Q: What does r2SCAN+rVV10 give for AgPN2 (I-42d, #122)?
A: The net magnetization is 0.00 μ_B/atom.

As measured, SmSI (rhombohedral, R-3m) has a density of 5.28 g/cm³ (X-ray density).
Q: What does DFT (PBE) give for SmSI (P2_1/c, #14)?
A: The volumetric mass density is 5.65 g cm⁻³ and the signed distance to the hull of all other phases (positive above) is 47 meV atom⁻¹.

Q: What does DFT (r2SCAN) give for Zn2GaCr3Se8 (R-3m, #166)?
A: The net magnetization is 0.00 μ_B/atom.

Q: What does DFT (r2SCAN) give for Be2MoSi2N5 (P3m1, #156) (remark: the magnetic order is undecided)?
A: The maximum local moment m_max is 0.55 μ_B, the magnetic polarization J is 0.12 T, the Fermi-level spin polarization magnitude is 74 % and the energy advantage of parallel spin alignment over the best alternative arrangement is 0.0 meV per magnetic atom.

Task: estimate the DFT (r2SCAN) result for SrCaFeOsO6 (P2_1, #4).
Answer: volumetric mass density 6.62 g cm⁻³, signed distance to the hull of all other phases (positive above) 10 meV atom⁻¹ and E_coh 5.60 eV atom⁻¹

Q: What does r2SCAN+rVV10 give for Pb3Rh2Te3 (R-3, #148)?
A: The G-modulus is 40 GPa and the E-modulus is 101 GPa.

Q: What does DFT (PBE) give for ordered Cs0.8Rb0.2Cl (I4/m, #87)?
A: The atomic volume is 43.0 Å^3/atom.

Q: What does DFT (PBE) give for CsKS (P6_3mc, #186)?
A: The volumetric mass density is 3.09 g cm⁻³, the signed distance to the hull of all other phases (positive above) is 53 meV atom⁻¹ and the E_coh is 2.55 eV atom⁻¹.

Task: estimate the r2SCAN+U+rVV10 result for VBr4 (Cmc2_1, #36).
Answer: E_f -0.77 eV atom⁻¹

Q: What does hybrid DFT (HSE06) give for Bi2AlS4I (C2/m, #12)?
A: The computed smallest valence-to-conduction band separation at the same k-point is 2.32 eV.

Q: What does DFT (r2SCAN) give for K2V4O11 (C2)?
A: The net magnetization is 0.00 μ_B/atom.

Task: estimate the r2SCAN+U result for Ba2Ni3F12 (R-3).
Answer: volumetric mass density 4.70 g cm⁻³ and signed distance to the hull of all other phases (positive above) 19 meV atom⁻¹

Experiment gives CaUO4 (R-3m) a density of 7.45 g/cm³.
Task: estimate the DFT (r2SCAN) result for rhombohedral CaUO4.
Answer: volumetric mass density 7.44 g cm⁻³, signed distance to the hull of all other phases (positive above) -127 meV atom⁻¹ and E_coh 6.63 eV atom⁻¹

Q: What does r2SCAN+rVV10 give for Cs6AuSbTe (P-6, #174)?
A: The volumetric mass density is 4.57 g cm⁻³, the signed distance to the hull of all other phases (positive above) is 33 meV atom⁻¹ and the E_coh is 2.25 eV atom⁻¹.

Task: estimate the hybrid DFT (HSE06) result for LiScTiO4 (Pmc2_1, #26).
Answer: computed smallest valence-to-conduction band separation at the same k-point 4.62 eV

Task: estimate the DFT (r2SCAN) result for BiB2O3F3 (P1).
Answer: atomic volume 11.6 Å^3/atom

Task: estimate the DFT (r2SCAN) result for RbTaTe3 (C2221).
Answer: atomic volume 35.5 Å^3/atom

Q: What does DFT (PBE) give for TiTaCo (Fddd)?
A: The atomic volume is 15.2 Å^3/atom.

Q: What does DFT (PBE) give for UBeSi (P63/mmc)?
A: The volumetric mass density is 9.06 g cm⁻³, the signed distance to the hull of all other phases (positive above) is 40 meV atom⁻¹, the E_coh is 5.07 eV atom⁻¹ and the N(E_F) is 2.36 per eV per atom.

Q: What does HSEsol give for Tl2MgSnTe4 (I-42m)?
A: The E_f is -0.48 eV atom⁻¹.

Experiment gives CaO2 (C11, I4/mmm) a formation enthalpy of -652.7 kJ/mol, or -2.255 eV/atom (298.15 K).
Q: What does DFT (r2SCAN) give for CaO2 (I41/acd)?
A: The E_f is -2.10 eV atom⁻¹.

Task: estimate the r2SCAN+rVV10 result for SrHfP2 (R-3m).
Answer: volumetric mass density 6.05 g cm⁻³, E_coh 5.34 eV atom⁻¹ and N(E_F) 0.098 per eV per atom

Q: What does DFT (r2SCAN) give for (H3O)Rb2(HSO4)(SO4)·H2O (P1)?
A: The net magnetization is 0.00 μ_B/atom.

Measurements on Sr2CdAs2 (Cmc21) find a volume of 28.52 Å³/atom (150 K, diffraction).
Q: What does r2SCAN+rVV10 give for Sr2CdAs2 (Cmc2_1, #36)?
A: The atomic volume is 28.5 Å^3/atom.